Computed values

When ordered Hf0.5Zr0.5Ta2Nb3N6 [Cm, monoclinic] is calculated with rev-vdW-DF2 (remark: doubtful: it includes the strain energy of another functional's geometry), the E_form is -1.49 eV per atom.

Experimentally, As (R-3m) has a work function of 3.75 eV (flagged relatively uncertain, photoemission). We ran GGA-PBE on a (11-20)-oriented gray arsenic surface [R-3m, rhombohedral] (17.1 Å thin film) and found that its vacuum work function is 4.73 eV.

When In0.8Al0.2P (P63mc) is measured, the band gap is 1.8 eV (nanostructure, 300 K, broad cathodoluminescence peak assigned to the shell). When Te_P (next to 4 In) in ordered In0.8Al0.2P [I-4, tetragonal] (1 of 15 replaced) is calculated with GGA-PBEsol, the calculated width of the largest electronic gap close to E_F is 0.927 eV and the calculated energy of the lowest unoccupied state relative to the highest occupied state is 0.000 eV.

In the lab, GaAs (F-43m) shows a bulk modulus of 74.7 GPa. We ran GGA-PBE on zinc blende gallium monoarsenide [F-43m, cubic] and found that its bulk modulus B is 61 GPa.